Calculated properties

| formula | symmetry | case | functional | remark | result | measured |
|---|---|---|---|---|---|---|
| Pb3Zr2SnO9 | Pm | - | MACE-MPA-0 (machine-learned potential) | without LO-TO splitting | maximum zone-center phonon frequency (no LO-TO splitting) 687 1/cm | - |
| rock-salt CaS | Fm-3m | at p = 6 GPa | PBE+D3 | - | V/N 21.0 A^3/atom | CaS (Fm-3m) at ambient pressure: volume = 23.03 Å³/atom (diffraction) |
| CsCl-type CuPd | - | (001) biaxial strain, ε = +2% | AM05 | - | V/N 13.0 A^3/atom | unstrained CuPd (Pm-3m): volume = 13.34 Å³/atom (diffraction) |
| GaO6Sr2Ta | C2/m | - | HSE06@PBE | - | computed Eg^dir 5.919 eV | - |